Simulation summary

compound, space group, system, functional, remark, volume per atom [A^3/atom], measured
KrF2, "P4_2/mnm, No. 136", pressurized to 4 GPa, PBEsol+D3(BJ), -, 16.8, -
Sr2CoO3Cl, "P4/nmm, No. 129", non-spin-polarized, r2SCAN+rVV10, -, 14.8, Sr2CoO3Cl (P4/nmm): volume 15.57 Å³/atom (diffraction)
ordered Ga0.5Al0.5Se0.875S0.125, "P3m1, No. 156", pressurized to 1.5 GPa, r2SCAN+D3(BJ), -, 23.3, -
Nb5MnPt4, "P4/mmm, No. 123", -, HISS, -, 15.6, -
Ti2Rh4Ni2B, I4/mmm, +2% uniaxial strain along [110], HSE06, -, 12.5, -
YPdGeSi, "Cmcm, No. 63", +1.5% isotropic strain within the (010) plane, PBEsol, -, 18.5, -
SrMnCdP, "P4/nmm, No. 129", -, PET-OMat-S (machine-learned potential), -, 22.6, -
Ti3Co2PdSi3, "Amm2, No. 38", -, PBEsol, -, 13.2, -
PbSi5Ge6, "P3m1, No. 156", pressurized to 1 GPa, PBEsol, -, 22.4, -
HfSn2PtS8, "P2/m, No. 10", -, rev-vdW-DF2, -, 22.1, -
Sr2LuBiO6, "C2/m, No. 12", -0.8% isotropic strain within the (010) plane, PBEsol, -, 14.4, -
AlB2P3, "P6_3mc, No. 186", -, r²SCAN, -, 14.4, -
WSn2, Fddd, -, r2SCAN+rVV10, -, 20.7, -
Gd2ZnBi2, "Ibam, No. 72", -, PBE+U, -, 29.1, -
Cd3S2Te, Cc, -, PBEsol, doubtful: it relaxed to a cell whose proportions differ from the given one's by over 8%, 27.7, -
Ta2NbS4, Pm, -, optPBE-vdW, -, 19.6, -